With PBEsol+U, we obtain for Sr3Au2Fe2O5Se2 (space group I4/mmm) a DOS within ~0.4 eV of EF of 0.147 states/eV per atom, a spin polarization near the Fermi level of -68.32 % and a largest on-site spin moment of 4.257 Bohr magnetons.
With HSE06+D3(BJ), we obtain for MoReS4 (space group Pmmn) a DOS within ~0.4 eV of EF of 0.299 states/eV per atom.
Calculations on RbCoSe2 (space group C2/c) with DFT-r2SCAN yield a DOS within ~0.4 eV of EF of 0.606 states/eV per atom and a largest on-site spin moment of 1.907 Bohr magnetons.
With r2SCAN+rVV10, we obtain for NbCu2CoAl2 (space group Pmma) (+1% axial strain in the [010] direction) a DOS within ~0.4 eV of EF of 0.538 states/eV per atom, a total energy per atom referenced to zero strain of 0.494 meV per atom and a uniaxial stress (+ tensile, − compressive) of 0.770 GPa.
Calculations on Sr2Mn3Sb2O2 (space group I4/mmm) (spins ferromagnetic) with DFT-PBEsol yield a DOS within ~0.4 eV of EF of 0.483 states/eV per atom, a spin polarization near the Fermi level of -6.66 % and a largest on-site spin moment of 3.761 Bohr magnetons. In the lab, Sr2Mn3Sb2O2 (I4/mmm) shows an ordered moment of 4.2 μB (for Mn, neutron powder diffraction).
Calculations on HfTiAg10 (space group I4/mmm) (+1% uniaxial strain along [001]) with DFT-HSE06 yield a DOS within ~0.4 eV of EF of 0.472 states/eV per atom, a total energy per atom referenced to zero strain of 0.391 meV per atom and a uniaxial stress (+ tensile, − compressive) of 0.577 GPa.
With DFT-HSE06, we obtain for NpNi2Si2 (space group I4/mmm) a DOS within ~0.4 eV of EF of 0.547 states/eV per atom and a largest on-site spin moment of 3.156 Bohr magnetons.
With DFT-PBEsol, we obtain for Sr3RuS6 (space group R-3c) (remark: doubtful: the average over energy may be far from the value at the Fermi level itself, and can even change the other way) a DOS within ~0.4 eV of EF of 0.530 states/eV per atom.
With rMS-RPBEl, we obtain for Hf2TaCo9 (space group R-3m) (+0.75% biaxial strain in the (0001) plane) a DOS within ~0.4 eV of EF of 1.347 states/eV per atom.
Calculations on Ca3Cu7MgZn (space group R-3m) (ordered R-3m structure with 100% unlike-atom pairs) with DFT-r2SCAN yield a DOS within ~0.4 eV of EF of 0.457 states/eV per atom and a ΔE vs. R3m order of 0.508 meV per atom.
Calculations on In2Al4N3As3 (space group Cm) with optPBE-vdW yield a DOS within ~0.4 eV of EF of 0.085 states/eV per atom.
With rev-vdW-DF2, we obtain for CdO (space group P3221) (on the lattice of HgO) a DOS within ~0.4 eV of EF of 0.223 states/eV per atom and a ν_VRH of 0.298.
Calculations on NbW3S4Se4 (space group P-6m2) (-3% (0001) biaxial strain, out-of-plane dimension fixed) with r2SCAN+D3(BJ) yield a DOS within ~0.4 eV of EF of 0.249 states/eV per atom, a total energy per atom referenced to zero strain of 31.44 meV per atom and a mean in-plane stress σ∥ (positive = tensile) of -8.816 GPa.
Calculations on Mg2Fe10As3P (space group C2) with HSEsol yield a DOS within ~0.4 eV of EF of 0.316 states/eV per atom, a spin polarization near the Fermi level of -12.35 % and a largest on-site spin moment of 2.899 Bohr magnetons.
With PBEsol+SOC, we obtain for CrRh2Pb (space group I4/mmm) ((001) in-plane biaxial strain of +2%) a DOS within ~0.4 eV of EF of 0.737 states/eV per atom, a largest on-site spin moment of 3.060 Bohr magnetons and a largest orbital moment magnitude on any atom of 0.007 Bohr magnetons.
With DFT-r2SCAN, we obtain for Mn5Ga2Pb (space group I-4m2) (remark: not the ground state) a DOS within ~0.4 eV of EF of 0.701 states/eV per atom and a largest on-site spin moment of 4.060 Bohr magnetons.
With DFT-PBEsol, we obtain for Mn2Au10AlIn (space group I4/mmm) (ferromagnetic) a DOS within ~0.4 eV of EF of 0.442 states/eV per atom, a spin polarization near the Fermi level of -30.81 % and a largest on-site spin moment of 3.965 Bohr magnetons.
With DFT-PBEsol, we obtain for Ba2Ir3Pt (space group C2/m) a DOS within ~0.4 eV of EF of 0.927 states/eV per atom.
Calculations on Ni4AgSe8 (space group F-43m) with DFT-HSE06 yield a DOS within ~0.4 eV of EF of 0.412 states/eV per atom.
With HSE06+D3(BJ), we obtain for BiNb2Te3 (space group P-3m1) a DOS within ~0.4 eV of EF of 0.636 states/eV per atom.
Calculations on Cu3Ge (space group Pm-3m) (at p = 9 GPa) with DFT-PBEsol (remark: doubtful: the average over energy may be far from the value at the Fermi level itself, and can even change the other way) yield a DOS within ~0.4 eV of EF of 0.291 states/eV per atom.
Calculations on Ru3GaGe2 (space group P6_3/mmc) with DFT-PBEsol yield a DOS within ~0.4 eV of EF of 1.218 states/eV per atom, a maximum phonon frequency at Γ (simulation cell) of 343.4 cm⁻¹ and a configurational energy relative to the ordered P6/mmm structure containing 60% unlike pairs of 85.13 meV per atom.
With DFT-r2SCAN, we obtain for FePt6Ni (space group P4/mmm) a DOS within ~0.4 eV of EF of 0.995 states/eV per atom, a spin polarization near the Fermi level of -21.18 % and a largest on-site spin moment of 3.487 Bohr magnetons.
Calculations on MoSi3C4 (space group Pmm2) (Pmm2 order) with DFT-PBEsol yield a DOS within ~0.4 eV of EF of 0.322 states/eV per atom.
With DFT-HSE06, we obtain for Nb2CoAl4 (space group Cm) (spins ferromagnetic) a DOS within ~0.4 eV of EF of 0.247 states/eV per atom, a spin polarization near the Fermi level of -0.17 % and a largest on-site spin moment of 1.838 Bohr magnetons.
Calculations on Ta3ReS6Se2 (space group Imm2) ((010) in-plane biaxial strain of +1.5%) with optB88-vdW yield a DOS within ~0.4 eV of EF of 0.389 states/eV per atom.
Calculations on YTiAu6 (space group P1) with WC yield a DOS within ~0.4 eV of EF of 0.508 states/eV per atom.
Calculations on Y6CAs2S3 (space group C2/m) (lattice fixed to that of Y6CP2S3) with SG4 yield a DOS within ~0.4 eV of EF of 0.244 states/eV per atom.
Calculations on CoAu2CuSn2 (space group C2/m) with DFT (LDA) yield a DOS within ~0.4 eV of EF of 0.661 states/eV per atom and a largest on-site spin moment of 0.801 Bohr magnetons.
Calculations on AuSbAs (space group P2_13) (at p = 1 GPa) with TPSS yield a DOS within ~0.4 eV of EF of 0.400 states/eV per atom.
With WC, we obtain for SrCaPt6Al4 (space group P6/mmm) (remark: doubtful) a DOS within ~0.4 eV of EF of 0.267 states/eV per atom.
With optB86b-vdW, we obtain for Ta6W5Mo (space group Immm) a DOS within ~0.4 eV of EF of 0.756 states/eV per atom.